Computed values

ordered Sn0.125Ge0.75Si0.125 (space group P-42m, #111) by HSE -> calculated direct gap E_g^dir 0.39 eV, density 5.06 g/cm3
CrSn3Ge3Te7 (space group R3, #146) by r²SCAN -> density 6.24 g/cm3, E_compound − E_competing phases 106 meV per atom, cohesive energy per atom 3.04 eV atom⁻¹, Fermi-level density of states 0.25 per eV per atom
Cu3PSe3S (space group Pmn21) by r²SCAN -> high-frequency dielectric constant ε_∞ (r2SCAN) 10.90
SrGa4O7 (space group C2/c, #15) by r²SCAN -> mean atomic volume 14.2 Å^3/atom; vs measured: volume 14.11 Å³/atom (diffraction)
hafnium silicate (HfSiO4) (space group I41/amd, #141) by r²SCAN -> STH binding energy 0.36 eV, hole polaron level depth (ε_pol − E_VBM) 1.35 eV, O-site self-trapped hole (STH) level above the valence band edge 1.35 eV
InSb2Se6 (space group P-31m, #162) by r²SCAN+rVV10 -> modulus of rigidity 16 GPa, tensile modulus 40 GPa
Mg21Ta10N30 (space group Cm, #8) by r²SCAN -> formation energy per atom -1.21 eV atom⁻¹
tribarium tungstate (Ba3WO6) (space group P21/c, #14) by r²SCAN -> density 6.77 g/cm3, E_compound − E_competing phases 27 meV per atom, cohesive energy per atom 6.03 eV atom⁻¹